First-principles data

| Crystal | Space group | System | Functional | Remark | Result | lab value |
|---|---|---|---|---|---|---|
| Cs2PbTe2 | No. 72 | -2.4% biaxial strain parallel to (001) | evGW@r2SCAN | - | computed min. direct gap 2.818 eV | - |
| Pb2Sn4Se5Te | No. 156 | - | HSEsol | - | computed min. direct gap 0.320 eV | - |
| Lu2GeTe | No. 122 | same cell size and shape as In2GeTe | r2SCAN | - | computed min. direct gap 0.545 eV | - |
| magnesium telluride (MgTe) | No. 136 | +0.5% axial strain in the [100] direction | PBEsol | - | computed min. direct gap 2.344 eV | unstrained MgTe (F-43m): band gap 3.5 eV (quoted in the Experimental column of Table 1) |
| SnPb4S2Te3 | I4mm | +1.6% biaxial strain in the (001) plane | HSE06 | - | computed min. direct gap 0.450 eV; energy difference ΔE with respect to the unstrained lattice 5.528 meV per atom; average in-plane stress (σxx + σyy)/2 (tensile > 0) 1.738 GPa | - |
| AlNF | C2/m | on the lattice of InNF | rVV10 | - | computed min. direct gap 1.403 eV | - |
| KLuO2 | P63/mmc | at 20 GPa | HSE06 | - | computed min. direct gap 5.950 eV | - |
| Ag2SbInTe4 | C2 | on the lattice of Ag2SbGaTe4 | r2SCAN0 | - | computed min. direct gap 2.055 eV | - |
| ZrSnSi2O8 | I-4 | +1.5% biaxial strain in the (001) plane | HSE06 | - | computed min. direct gap 4.622 eV; median optical excitation energy 11.34 eV | - |
| InSbF6 | No. 148 | same cell size and shape as InAsF6 | HSE06 | doubtful: two programs disagree under PBEsol | computed min. direct gap 4.508 eV | - |
| BaMgSn2O6 | No. 146 | - | HSE06 | - | computed min. direct gap 3.817 eV | - |
| C18H8Se4 | No. 14 | - | DSH | - | computed min. direct gap 3.387 eV | - |
| Cu3AgZn2Si2Se8 | No. 5 | - | PBEsol | - | computed min. direct gap 0.306 eV | - |
| N | P42/mnm | - | r2SCAN50 | - | computed min. direct gap 13.39 eV | N2 (Pa-3): optical gap 8.5 eV (film, 6 K, VUV absorption) |
| Ga3Al2P4As | No. 160 | - | LAK | - | computed min. direct gap 2.214 eV | - |
| Ag2CdSiSe3Te | No. 8 | - | r2SCAN0 | - | computed min. direct gap 2.121 eV | - |
| calcium fluoride (CaF2) | No. 194 | - | HSE06 | - | computed min. direct gap 8.176 eV | CaF2 (fluorite, Fm-3m): smallest direct gap 11.7 eV (single crystal, Γ15-Γ1 interband transition, above exciton peak, reflection spectra) |
| AgGaSe2 | P42/m | - | M06-SX | - | computed min. direct gap 3.860 eV; median optical excitation energy 7.268 eV | AgGaSe2 (I-42d): band gap 1.77 eV (optical transmission edge) |
| Sr2Ca2Sb2Te | I4/mmm | - | TPSSh | - | computed min. direct gap 1.054 eV | - |
| Ba2MgBi2 | No. 36 | - | LDA | - | computed min. direct gap 0.376 eV | - |
| Ca4Cu4TeSSe4 | No. 2 | - | PBEsol0 | - | computed min. direct gap 2.624 eV | - |
| fluorine (F) | No. 87 | under 8 GPa pressure | rev-vdW-DF2 | - | computed min. direct gap 2.297 eV | - |
| Mg2BeCd3Te6 | P3m1 | -1.5% biaxial strain in the (0001) plane | HSE06 | - | computed min. direct gap 1.938 eV; direction-averaged hole mass mh (harmonic mean) 0.345 m_0; energy difference ΔE with respect to the unstrained lattice 3.553 meV per atom; average in-plane stress (σxx + σyy)/2 (tensile > 0) -1.097 GPa | - |
| PSnF7 | P-1 | - | GW (G0W0 from PBEsol) | - | computed min. direct gap 7.844 eV | - |